First-principles data

formula	symmetry	case	lab value	theory	remark	εs
GaCsTe2	C2/c, No. 15	-	-	PBEsol	-	11
ZnSr2O2Br2	C2/m, No. 12	biaxial ε∥ = +0.5%, (100) plane	-	PBEsol	-	12
AlLuYLaO6	R3, No. 146	-	-	PBEsol	-	25
HfK2H6	P-62m, No. 189	(0001)-plane biaxial strain: +1.5%, cell clamped out of plane	-	r2SCAN	-	7
Zn2MgPBr3	Pm, No. 6	same cell size and shape as CdZn2PBr3	-	r2SCAN	-	8
TaBiBa2O6	R-3, No. 148	-	-	r2SCAN	doubtful: two programs disagree under PBEsol	115
CaFe2O4-type strontium indate	-	biaxial ε∥ = -0.8%, (001) plane	unstrained SrIn2O4 (Pnma): static permittivity = 12.3 (polycrystal, 96.5% dense, microwave dielectric measurement)	r2SCAN	-	13
PtLi2Na2O4	C2/m, No. 12	-	-	PBEsol	-	8
Ti3Pb2O8	C2/m, No. 12	-	-	r2SCAN	-	61
Cs2ScLuS4	P-3m1	-	-	r2SCAN	-	13
Na2KP	Fm-3m, No. 225	-	-	PBEsol	doubtful	18
K2Li2ZrSe4	C2/m	-	-	r2SCAN	doubtful	27
Na2Cs2SeTe	P4mm, No. 99	-	-	r2SCAN	-	8
Sc2LuLi3Te6	P-31m, No. 162	-	-	r2SCAN	-	20
CaKCsH4	I4mm, No. 107	-	-	PBEsol	-	14
RuCaSrH6	F-43m, No. 216	-	-	LDA	-	12